Calculated properties

* spinel CuRh₂Se₄: r2SCAN cell volume per atom 20 Å³ per atom
* In₂GaAsSb₂ [Imm2], +3.6% biaxial strain parallel to (010): PET-OMat-S (machine-learned potential) cell volume per atom 34 Å³ per atom
* ScCu₂GaO₄ [P-3m1], -1.5% biaxial strain parallel to (0001): PBE strain energy 4.041 meV per atom, mean in-plane normal stress in the tension-positive convention -3.654 GPa
* CaCuF₃ [P2/m]: HSE06+D3(BJ) theoretical minimum direct band gap 4.557 eV
* Zn₄HfSnO₈ [P2/m]: r2SCAN cell volume per atom 12 Å³ per atom
* tantalum nitride (TaN) [P-62m]: vdW-DF-cx formation energy per atom -1.6 eV per atom [observed: TaN (phase not stated): formation enthalpy -58.2 kcal/mol (298 K)]
* CeRu₂Si₂ [I4/mmm], -1% biaxial strain parallel to (100): PBEsol length of lattice vector c 9.506 Å, density 8.070 g/cm³, average nearest-neighbor distance 2.512 Å, minimum distance from Ru to its nearest neighbors 2.359 Å, maximum distance from Ru to its first-shell neighbors 2.372 Å, perpendicular strain ε_⊥ along the (100) normal 0.952 % [observed: unstrained CeRu2Si2 (body-centred tetragonal ThCr2Si2 type, I4/mmm): a = 4.197, c = 9.797 Å (diffraction)]
* ordered TlCl₀.₅I₀.₅ [Amm2]: r2SCAN (remark: doubtful: it includes the strain energy of another functional's geometry) formation energy per atom -1.0 eV per atom
* SnGeSi2O8 [Pmmm], +1.5% shear strain between [100] and [001]: RPBE hole effective mass (harmonic mean over directions) 1.579 m0
* Hg2STe [P3m1], +2% uniaxial strain along [0001]: PET-OMat-S (machine-learned potential) cell volume per atom 32 Å³ per atom
* Pt3GeSi [Cmcm], -3% biaxial strain in the (001) plane, other dimensions held: r2SCAN (remark: doubtful) near-Fermi-level density of states (DOS, window half-width ≈ 0.2 eV) 0.294 states/eV per atom, strain energy 39.93 meV per atom
* TaTe4 [P4/mcc]: PBEsol formation energy per atom -0.3 eV per atom
* fct iron platinum: r2SCAN near-Fermi-level density of states (DOS, window half-width ≈ 0.2 eV) 0.568 states/eV per atom, mean Fermi speed 5.860 10⁵ m/s, spin polarization near E_F -49.07 %, highest spin moment of any atom 3.163 μB [observed: ordered moment 2.8 μB (for Fe, by neutron diffraction, on a bulk sample)]
* CsRbLi₄I₆ [C2/m]: PBE unit-cell parameter a 7.924 Å, lattice constant b 14.75 Å, length of lattice vector c 7.922 Å, density 3.729 g/cm³, average nearest-neighbor distance 3.002 Å, interaxial angle β in the conventional cell 104.3 °
* fluorite cadmium fluoride [Fm-3m], +2.4% biaxial strain parallel to (111): PBE+D3 strain energy 4.787 meV per atom, mean in-plane normal stress in the tension-positive convention 2.257 GPa
* InAl₂N₃ [P6₃mc]: HSE06 theoretical minimum direct band gap 2.466 eV
* germanium selenide (GeSe), 2D sheet: PBE (remark: doubtful) average electron effective mass 0.19 m0
* 1T-NbSe2 [P-3m1]: PBE+D3(BJ) cell volume per atom 21 Å³ per atom [observed: NbSe2 (P-6m2): volume 21.56 Å³/atom (diffraction)]
* CoCuAl₅ [Cm]: SevenNet-l3i5 (machine-learned potential) (remark: without LO-TO splitting) highest Γ-point phonon frequency 385 cm-1
* PdPtPI [P3m1]: SevenNet-0 (machine-learned potential) formation energy per atom -0.3 eV per atom
* Ba₂TiSnO₆ [P4/mmm], +2% biaxial strain in (001), no Poisson relaxation: rigid-ion Morse (force field) strain energy 11.12 meV per atom, mean in-plane normal stress in the tension-positive convention 6.278 GPa
* w-BN [P63mc], +3% uniaxial strain along [0001]: LDA static ε_r 7 [observed: unstrained BN (phase not stated): static permittivity 4.15 (283 K, at 10 kHz)]
* CoAuGa₂Al₂ [R-3m]: PBE density 7.236 g/cm³, average nearest-neighbor distance 2.436 Å, unit-cell parameter a 4.116 Å, length of lattice vector c 21.08 Å, average distance from the Ga site to its 7 nearest neighbors 2.710 Å
* Hf₂CoNi₂Si₄ [Imm2], at 5 gigapascals: PBE near-Fermi-level density of states (DOS, window half-width ≈ 0.2 eV) 0.654 states/eV per atom